{"formula": "W2HfSnS8", "sg": "#25", "xc": "PBE+D3(BJ)", "mean atomic volume [Å³/atom]": 19.8}
{"formula": "KSbSe2", "sg": "#13", "xc": "PET-OMat-S+D3(BJ) (machine-learned potential)", "mean atomic volume [Å³/atom]": 31.4, "experiment": "KSbSe2 (P-1): volume = 30.48 Å³/atom (diffraction)"}
{"formula": "LiAgSnSbAs", "sg": "#25", "xc": "PET-OMat-S (machine-learned potential)", "mean atomic volume [Å³/atom]": 26.1}
{"formula": "MoAu5", "sg": "#164", "xc": "DFT-PBE", "mean atomic volume [Å³/atom]": 17.6}
{"formula": "wurtzite CdS", "sg": "P63mc", "xc": "PET-OMat-S+D3(BJ) (machine-learned potential)", "mean atomic volume [Å³/atom]": 25.2, "experiment": "volume = 25.12 Å³/atom (diffraction)"}
{"formula": "ordered Hf0.25Ti0.75Si0.5Ge0.5", "sg": "#69", "xc": "DFT-PBE", "mean atomic volume [Å³/atom]": 16.2}
{"formula": "cubic antiperovskite Sr3PbO", "xc": "DFT-r2SCAN", "mean atomic volume [Å³/atom]": 27.8, "experiment": "volume = 27.32 Å³/atom (diffraction)"}
{"formula": "ferroselite (FeSe2)", "xc": "DFT-PBEsol", "mean atomic volume [Å³/atom]": 15.9, "experiment": "volume = 16.58 Å³/atom (diffraction)"}